First-principles data

When a Ga vacancy defect in tetragonal Ga2TeS4 (I4/m) is calculated with r²SCAN+rVV10 with HSE06 band edges (remark: further charges may be stable), the no. of unpaired e⁻ (charge +2) is 1, the no. of unpaired e⁻ (charge 0) is 3, the no. of unpaired e⁻ (charge -1) is 2, the no. of unpaired e⁻ (charge -2) is 1 and the no. of unpaired e⁻ (charge -3) is 0.00. Measurements on SiO2 (P63/mmc) find a volume of 15.23 Å³/atom (diffraction). When β-tridymite silica (P63/mmc) is calculated with r²SCAN, the volume per atom is 16.9 Å³/atom. When a N atom occupying a Si lattice site in orthorhombic iron disilicide (at (x, y, z) = (0.13, 0.23, 0.45), Wyckoff 16g) is calculated with r²SCAN with HSE06 band edges, the full width at half maximum of the emission band at 300 K for electron capture at charge 0 is 0.26 eV. We ran HSE on a random alloy of ZnSn0.75Ge0.25P2 (I-42d) and found that its calculated bandgap is 1.71 eV. When Ni on Sn's site in SnF4 (I4/mmm) is calculated with r²SCAN+rVV10 with HSE06 band edges, the full width at half maximum of the emission band at 300 K for electron capture at charge 0 is 0.60 eV. When Ge on Mg's site in Ba2MgGe2O7 (P-421m) is calculated with HSE (remark: further charges may be stable), the (0/2+) CTL above the VBM is 3.80 eV and the (0/2+) CTL below the CBM is 1.71 eV. When S vacancy in Th2S5 (Pbcn) (site 8d at 0.1 0.4 0.15, in the growth that favours it most) is calculated with r²SCAN with HSE06 band edges (remark: further charges may be stable), the formation energy (E_F = E_g/2) is 0.60 eV. When a random alloy of V0.25Lu0.75B2 (P6/mmm) is calculated with r²SCAN, the formation enthalpy is -0.73 eV/atom.